r²SCAN gives orthorhombic Mg2Cd2STe3 in Pmm2, No. 25 a formation energy of -0.89 eV atom⁻¹.
rSCAN gives trigonal ScIn3N4 in P3m1, No. 156 (+1.6% biaxial (0001) strain at constant perpendicular cell length) a calculated band gap of 0.86 eV.
MACE-MPA-0+D3(BJ) (machine-learned potential) predicts that GeSiO4 in Cmmm has a volume of 8.7 Å³/atom.
PBE predicts that ZrSiN2O in P21 (remark: doubtful) has an electron band mass of 2.66 m_e.
PET-MAD-S 1.6 (machine-learned potential) predicts that hexagonal Hf2Ti2AlN3 in P6_3/mmc, No. 194 ((0001) plane strained biaxially by +2%) has a volume of 12.8 Å³/atom.
HSE06@PBE predicts that cubic rubidium fluoride (RbF) in Fm-3m, No. 225 has a calculated band gap of 8.09 eV. Experimentally, it has a band gap of 10.4 eV.
PBEsol gives a nanosheet of stannic sulfide (SnS2) (in the WS2 lattice) a density of states within about 0.2 eV of the Fermi energy of 0.519 states/eV per atom.
MACE-MPA-0 (machine-learned potential) gives orthorhombic FeCo2Ni4Ag in Pmm2, No. 25 a lowest ω_opt(Γ) (< 0 if imaginary) of 114.6 cm-1.
HSE03 predicts that a sheet of C (+4% uniaxial strain in its plane, at right angles to a shortest lattice vector, other dimensions held) (remark: doubtful) has an electron work function of 4.43 eV.
PBE+D3(BJ) gives Sr3Co2O5Cl2 in I4/mmm (-0.75% uniaxial strain along [110]) a calculated band gap of 0.00 eV.
PBE predicts that rock-salt zirconium(III) nitride has a formation energy of -1.77 eV atom⁻¹. When it is measured, the formation enthalpy is -87 kcal/mol (298 K).
PBE+U predicts that tetragonal Ba4Ti2MnO10 in I4/mmm, No. 139 has a length of lattice vector a of 4.038 Å and a unit cell dimension c of 29.29 Å.
PBE predicts that cubic CuAlCr4S8 in F-43m, No. 216 has a volume of 17.7 Å³/atom.
PET-OMat-S (machine-learned potential) predicts that cubic BaSrZrSnO6 in F-43m, No. 216 (+3% [001] uniaxial strain) has a volume of 14.8 Å³/atom.
PBE predicts that La5Sn3 in P63/mcm has a length of lattice vector a of 9.532 Å, a unit cell dimension c of 7.014 Å, a ρ_calc of 6.322 g/cm^3 and an average nearest-neighbour interatomic distance of 3.308 Å.
LAK predicts that a sheet of Sb2Se3 has an EA of 4.78 eV.
rSCAN predicts that KBiRu2O6 in Imm2 has a density of states within about 0.2 eV of the Fermi energy of 0.291 states/eV per atom, a spin polarization near the Fermi level of -98.68 % and a largest atomic spin magnetic moment of 1.412 μ_B.
rVV10 predicts that Pb2Ge2Se3Te3 in Cm (+1.5% biaxial strain in the (001) plane) has a volume of 29.8 Å³/atom.
PBEsol predicts that zinc-blende aluminium antimonide (-1.5% [001] uniaxial strain) has a lowest ω_opt(Γ) (< 0 if imaginary) of 311.4 cm-1 and a mean high-frequency relative permittivity of 11.95. In the lab, unstrained AlSb (cubic, F-43m) shows an electronic permittivity of 10.24.
r2SCAN+rVV10 predicts that orthorhombic HfTi2MoO8 in Imm2, No. 44 has a magnetization M of 0.17 μ_B/atom.
r²SCAN gives TiNbAlC in P-3m1 (P-3m1 order with 17% unlike pairs) a ρ_calc of 5.260 g/cm^3, an average nearest-neighbour interatomic distance of 2.322 Å, a length of lattice vector a of 3.073 Å and a unit cell dimension c of 27.75 Å.
LDA gives Mn2CoNi in Pmmm (remark: not the ground state) a magnetization M of 0.00 μ_B/atom.
PBE+D4 gives zinc-blende indium monoantimonide ((111) plane strained biaxially by -2%) a volume of 34.3 Å³/atom. In the lab, unstrained InSb (F-43m) shows a volume of 34.12 Å³/atom (diffraction).
PET-OMat-S (machine-learned potential) gives Cu2Sb-type diiron arsenide ((001) plane strained biaxially by +1.5%) a total energy per atom referenced to zero strain of 2.848 meV per atom and a mean biaxial stress (tension positive) of 2.223 GPa.